cubic Cu$_4$ZnZr (space group F$\bar{4}$3m), in the unit cell of ZrAuCu$_4$ by PBEsol (remark: without LO-TO splitting) → maximum zone-center phonon frequency (no LO-TO splitting) 341 1/cm
Sr2CuZn (space group R3m), +1.2% uniaxial strain along [11-20] by PET-MAD-S 1.6 (machine-learned potential) (remark: without LO-TO splitting) → maximum zone-center phonon frequency (no LO-TO splitting) 165 1/cm
cubic Cs$_2$I$_6$LiY (space group Fm$\bar{3}$m) by PBEsol (remark: without LO-TO splitting) → maximum zone-center phonon frequency (no LO-TO splitting) 210 1/cm
TaW2MoSi8 (space group Cmmm) by PET-OMat-S (machine-learned potential) (remark: without LO-TO splitting) → maximum zone-center phonon frequency (no LO-TO splitting) 417 1/cm
rhombohedral ordered Ge$_{1.5}$Si$_{1.5}$C (space group R3m) by r2SCAN (remark: without LO-TO splitting) → maximum zone-center phonon frequency (no LO-TO splitting) 679 1/cm
tetragonal AuNi$_2$W (space group P4/mmm) by PBEsol (remark: without LO-TO splitting) → maximum zone-center phonon frequency (no LO-TO splitting) 253 1/cm
AlPSiS (space group P3m1) by r2SCAN+D3(BJ) (remark: without LO-TO splitting) → maximum zone-center phonon frequency (no LO-TO splitting) 536 1/cm
super-Cmcm InSb by PBEsol (remark: without LO-TO splitting) → maximum zone-center phonon frequency (no LO-TO splitting) 134 1/cm; vs lab value: InSb (zincblende, F-43m): highest zone-centre phonon 179.6 cm⁻¹ (300 K, polarized micro-Raman)
CdZn4S3Te2 (space group Imm2) by PET-OMat-S+D3(BJ) (machine-learned potential) (remark: without LO-TO splitting) → maximum zone-center phonon frequency (no LO-TO splitting) 299 1/cm
cubic BiIO$_6$Rb$_2$ (space group Fm$\bar{3}$m) by PBEsol (remark: without LO-TO splitting) → maximum zone-center phonon frequency (no LO-TO splitting) 658 1/cm
monoclinic BiCa$_3$Pb$_6$Sb$_2$ (space group C2/m), in the unit cell of Ca$_3$In$_6$BiSb$_2$ by r2SCAN (remark: without LO-TO splitting) → maximum zone-center phonon frequency (no LO-TO splitting) 191 1/cm
monoclinic ordered Hg$_{0.5}$Zn$_{0.5}$Se$_{0.5}$S$_{0.5}$ (space group Cc), uniaxial ε_[010] = +2.4%, ε$_⊥$ = 0 by MACE-MPA-0 (machine-learned potential) (remark: without LO-TO splitting) → maximum zone-center phonon frequency (no LO-TO splitting) 257 1/cm
monoclinic MgPbSnTe$_4$Zn (space group P2/m) by PBEsol (remark: without LO-TO splitting) → maximum zone-center phonon frequency (no LO-TO splitting) 196 1/cm
tetragonal ClTeY (space group P4/nmm) by PET-OMat-S+D3(BJ) (machine-learned potential) (remark: without LO-TO splitting) → maximum zone-center phonon frequency (no LO-TO splitting) 280 1/cm
orthorhombic MgO$_4$W (space group Cmcm) by PBEsol (remark: without LO-TO splitting) → maximum zone-center phonon frequency (no LO-TO splitting) 977 1/cm; vs lab value: MgO4W (P2/c): highest zone-centre phonon 917 cm⁻¹ (Raman spectroscopy)
monoclinic AgCaSe$_4$SrY (space group P2/m), +0.8% isotropic strain within the (001) plane by PBEsol (remark: without LO-TO splitting) → maximum zone-center phonon frequency (no LO-TO splitting) 226 1/cm
tetragonal ordered Cd$_{0.5}$Zn$_{0.5}$S (space group P$\bar{4}$m2), ε_[001] = +0.8%, uniaxial by PBEsol (remark: without LO-TO splitting) → maximum zone-center phonon frequency (no LO-TO splitting) 306 1/cm
trigonal AlB$_2$P$_3$ (space group P3m1) by r2SCAN (remark: without LO-TO splitting) → maximum zone-center phonon frequency (no LO-TO splitting) 762 1/cm
rhombohedral Mg$_2$Ti$_3$ (space group R$\bar{3}$m) by PBEsol (remark: without LO-TO splitting) → maximum zone-center phonon frequency (no LO-TO splitting) 316 1/cm
tetragonal Ga$_2$ZnZr (space group P4/mmm) by MACE-MPA-0 (machine-learned potential) (remark: without LO-TO splitting) → maximum zone-center phonon frequency (no LO-TO splitting) 223 1/cm
LaAgIn2 (space group R3m) by PBEsol (remark: without LO-TO splitting) → maximum zone-center phonon frequency (no LO-TO splitting) 140 1/cm
cubic FeLaO$_6$Sr$_2$ (space group Fm$\bar{3}$m) by HSE06 (remark: not the ground state; without LO-TO splitting) → maximum zone-center phonon frequency (no LO-TO splitting) 753 1/cm
hexagonal CuPd$_3$ (space group P6$_3$/mmc) by HSEsol+SOC (remark: without LO-TO splitting) → maximum zone-center phonon frequency (no LO-TO splitting) 247 1/cm
rhombohedral ordered Al$_{0.5}$Ga$_{0.5}$N (space group R3m) by r2SCAN (remark: without LO-TO splitting) → maximum zone-center phonon frequency (no LO-TO splitting) 801 1/cm
orthorhombic Pb$_3$Pt$_4$SiTi$_4$ (space group Pmm2) by PBEsol (remark: without LO-TO splitting) → maximum zone-center phonon frequency (no LO-TO splitting) 324 1/cm
InSbS3 (space group C2/m) by PET-MAD-S 1.6+D3(BJ) (machine-learned potential) (remark: without LO-TO splitting) → maximum zone-center phonon frequency (no LO-TO splitting) 323 1/cm
InScB2N4 (space group I-42m) by r2SCAN+D3(BJ) (remark: without LO-TO splitting) → maximum zone-center phonon frequency (no LO-TO splitting) 872 1/cm
wurtzite-stannite Cu$_2$S$_4$SiZn, -0.75% isotropic strain within the (001) plane by r2SCAN (remark: without LO-TO splitting) → maximum zone-center phonon frequency (no LO-TO splitting) 523 1/cm
tetragonal Al$_2$WZn (space group I$\bar{4}$m2), +2% isotropic strain within the (001) plane by r2SCAN (remark: without LO-TO splitting) → maximum zone-center phonon frequency (no LO-TO splitting) 336 1/cm
CdMg3TeSSe2 (space group Amm2) by SevenNet-0 (machine-learned potential) (remark: without LO-TO splitting) → maximum zone-center phonon frequency (no LO-TO splitting) 290 1/cm
NbAu2 (space group P6/mmm), at 8 GPa by HSE06 (remark: without LO-TO splitting) → maximum zone-center phonon frequency (no LO-TO splitting) 185 1/cm
tetragonal CaCuY$_2$ (space group P4/mmm) by PBEsol (remark: without LO-TO splitting) → maximum zone-center phonon frequency (no LO-TO splitting) 145 1/cm